Computed values

[DFT-PBE] Nb2SrBaO6 (space group P4/mmm, no. 123), external pressure of 3 GPa: unit-cell parameter a = 5.767 Å, cell parameter along the c axis = 4.059 Å, mass density = 6.232 g/cm^3, nearest-neighbor distance averaged over all atoms = 2.201 Å, Nb-site bond length averaged over the 6 nearest neighbours = 2.036 Å
[DFT-PBEsol] Ta2Nb4AsP5 (space group Imm2), +0.75% biaxial strain in the (001) plane: unit-cell parameter a = 3.352 Å, unit-cell parameter b = 3.367 Å, cell parameter along the c axis = 33.80 Å, mass density = 8.387 g/cm^3, nearest-neighbor distance averaged over all atoms = 2.526 Å, minimum first-shell distance around Nb = 2.512 Å
[DFT-PBEsol] CdMgSSe (space group R3m, no. 160): unit-cell parameter a = 4.163 Å, cell parameter along the c axis = 20.27 Å, mass density = 4.055 g/cm^3, nearest-neighbor distance averaged over all atoms = 2.494 Å
[DFT (LDA)] ordered Zr0.5Ti0.5O2 (space group I-4m2, no. 119): unit-cell parameter a = 3.858 Å, cell parameter along the c axis = 10.06 Å, mass density = 4.505 g/cm^3, nearest-neighbor distance averaged over all atoms = 1.963 Å [experiment: Zr0.5Ti0.5O2 (orthorhombic, Pbcn): density = 5.06 g/cm³]
[DFT-PBE] SnHfPb2O6 (space group P4/mmm, no. 123), external pressure of 2.5 GPa: unit-cell parameter a = 4.130 Å, cell parameter along the c axis = 8.187 Å, mass density = 9.603 g/cm^3, nearest-neighbor distance averaged over all atoms = 2.221 Å
[DFT-PBE] hexagonal ZrBaSe3: unit-cell parameter a = 7.217 Å, cell parameter along the c axis = 6.424 Å, mass density = 5.335 g/cm^3, nearest-neighbor distance averaged over all atoms = 2.878 Å
[DFT-PBEsol] ZnSO4 (space group F-43m): unit-cell parameter a = 7.800 Å, mass density = 2.260 g/cm^3, nearest-neighbor distance averaged over all atoms = 1.545 Å [experiment: ZnSO4 (Pnma): density = 3.8 g/cm³]
[DFT-PBEsol] CaPdF6 (space group R-3), -1% biaxial strain in the (0001) plane: unit-cell parameter a = 5.172 Å, cell parameter along the c axis = 14.65 Å, mass density = 3.823 g/cm^3, nearest-neighbor distance averaged over all atoms = 1.956 Å, minimum first-shell distance around F = 1.912 Å, longest F bond length in the first coordination shell = 1.912 Å [experiment: unstrained CaPdF6 (LiSbF6 type, R-3): a = 5.19, c = 14.59 Å, density = 3.8 g/cm³ (direct density measurement)]
[DFT-PBE] Al4C2Ge (space group R3m), at 6 GPa: unit-cell parameter a = 3.177 Å, cell parameter along the c axis = 33.15 Å, mass density = 3.518 g/cm^3, nearest-neighbor distance averaged over all atoms = 2.101 Å, minimum first-shell distance around C = 1.864 Å, longest C bond length in the first coordination shell = 2.103 Å
[DFT-PBEsol] MnCo2 (space group P-3m1), -1% uniaxial strain along [1-100]: unit-cell parameter a = 2.406 Å, cell parameter along the c axis = 5.965 Å, mass density = 9.526 g/cm^3, nearest-neighbor distance averaged over all atoms = 2.406 Å, minimum first-shell distance around Co = 2.406 Å, longest Co bond length in the first coordination shell = 2.470 Å
[PBE+D3(BJ)] WMo2VSe8 (space group P-6m2), +0.5% biaxial strain in the (0001) plane: unit-cell parameter a = 3.298 Å, cell parameter along the c axis = 25.17 Å, mass density = 7.413 g/cm^3, nearest-neighbor distance averaged over all atoms = 2.520 Å, minimum first-shell distance around Mo = 2.529 Å, longest Mo bond length in the first coordination shell = 2.530 Å
[PBE+D3(BJ)] Hf3Te4 (space group R-3m, no. 166): unit-cell parameter a = 3.742 Å, cell parameter along the c axis = 46.47 Å, mass density = 9.243 g/cm^3, nearest-neighbor distance averaged over all atoms = 2.839 Å, minimum first-shell distance around Hf = 2.833 Å, longest Hf bond length in the first coordination shell = 3.183 Å
[DFT-PBE] 4H-ZnS, ε_biax = -0.8% in the (0001) plane: unit-cell parameter a = 3.822 Å, cell parameter along the c axis = 12.67 Å, mass density = 4.040 g/cm^3, nearest-neighbor distance averaged over all atoms = 2.350 Å, minimum first-shell distance around S = 2.349 Å, longest S bond length in the first coordination shell = 2.362 Å [experiment: unstrained ZnS (4H, P63mc): a = 3.82, c = 12.48 Å; unstrained ZnS (α (hexagonal), P63mc): density = 4.09 g/cm³ (theoretical density)]
[DFT-PBEsol] Ge3SiO8 (space group C2/m), +2.25% uniaxial strain along [100]: unit-cell parameter a = 8.921 Å, unit-cell parameter b = 5.650 Å, cell parameter along the c axis = 4.334 Å, mass density = 5.686 g/cm^3, nearest-neighbor distance averaged over all atoms = 1.830 Å, minimum first-shell distance around O = 1.785 Å
[DFT-PBEsol] Ga2HfCo2 (space group I4/mmm, no. 139): unit-cell parameter a = 3.837 Å, cell parameter along the c axis = 9.660 Å, mass density = 10.18 g/cm^3, nearest-neighbor distance averaged over all atoms = 2.417 Å
[DFT-PBEsol] weberite-type TaY3O7 (space group C2221, no. 20), ε_biax = +1.5% in the (001) plane: unit-cell parameter a = 7.578 Å, unit-cell parameter b = 10.60 Å, cell parameter along the c axis = 7.323 Å, mass density = 6.323 g/cm^3, nearest-neighbor distance averaged over all atoms = 2.099 Å, minimum first-shell distance around Ta = 1.928 Å [experiment: TaY3O7 (C2221): a = 7.424, b = 10.476, c = 7.452 Å (diffraction, on the paper's own axes)]
[DFT (LDA)] diopside (MgCaSi2O6) (space group C2/c, no. 15), ε_biax = -1% in the (001) plane: unit-cell parameter a = 9.578 Å, unit-cell parameter b = 8.682 Å, cell parameter along the c axis = 5.226 Å, mass density = 3.432 g/cm^3, nearest-neighbor distance averaged over all atoms = 1.720 Å, minimum first-shell distance around Ca = 2.302 Å [experiment: MgCaSi2O6 (C2/c): a = 9.752, b = 8.926, c = 5.248 Å (powder XRD, on the paper's own axes); unstrained MgCaSi2O6 (diopside, C2/c): density = 3.277 g/cm³ (298 K, X-ray diffraction)]
[PBE+U] Mn2Gd3Ge3 (space group Cmcm, no. 63): unit-cell parameter a = 4.289 Å, unit-cell parameter b = 10.99 Å, cell parameter along the c axis = 14.32 Å
[DFT-PBE] Cu2Sc (space group I4/mmm, no. 139), ε_biax = -0.8% in the (001) plane: unit-cell parameter a = 3.288 Å, cell parameter along the c axis = 8.435 Å, mass density = 6.267 g/cm^3, nearest-neighbor distance averaged over all atoms = 2.686 Å, minimum first-shell distance around Sc = 2.749 Å, longest Sc bond length in the first coordination shell = 2.750 Å
[DFT-PBE] NbTaLi2S6 (space group P4/m, no. 83), external pressure of 6 GPa: unit-cell parameter a = 6.247 Å, cell parameter along the c axis = 4.737 Å, mass density = 4.313 g/cm^3, nearest-neighbor distance averaged over all atoms = 2.444 Å, S-site bond length averaged over the 2 nearest neighbours = 2.390 Å
[DFT (r2SCAN)] antifluorite Li2Te (space group Fm-3m, no. 225): unit-cell parameter a = 6.500 Å, mass density = 3.422 g/cm^3, nearest-neighbor distance averaged over all atoms = 2.815 Å [experiment: a = 6.51 Å (cF12), density = 3.39 g/cm³ (fluorite, X-ray)]
[DFT-PBE] AlNbTi2C2 (space group P3m1, no. 156), external pressure of 12 GPa: unit-cell parameter a = 3.048 Å, cell parameter along the c axis = 18.28 Å, mass density = 5.413 g/cm^3, nearest-neighbor distance averaged over all atoms = 2.211 Å, minimum first-shell distance around Al = 2.775 Å, longest Al bond length in the first coordination shell = 3.048 Å
[DFT-PBE] Mn8DyAs2P3 (space group Pmmn, no. 59): unit-cell parameter a = 3.526 Å, unit-cell parameter b = 10.89 Å, cell parameter along the c axis = 9.861 Å
[DFT (r2SCAN)] MnSiN2 (space group Pna21, no. 33), ε_biax = -1% in the (010) plane: unit-cell parameter a = 5.184 Å, unit-cell parameter b = 6.506 Å, cell parameter along the c axis = 5.024 Å, mass density = 4.353 g/cm^3, nearest-neighbor distance averaged over all atoms = 1.824 Å, minimum first-shell distance around N = 1.731 Å [experiment: MnSiN2 (orthorhombic wurtzite-derived (beta-NaFeO2 type), Pna21): a = 5.266, b = 6.519, c = 5.073 Å (295 K, Pna21 setting, synchrotron powder XRD, on the paper's own axes); unstrained MnSiN2 (β-NaFeO2 type, Pna21): density = 4.22 g/cm³ (directly measured, not X-ray)]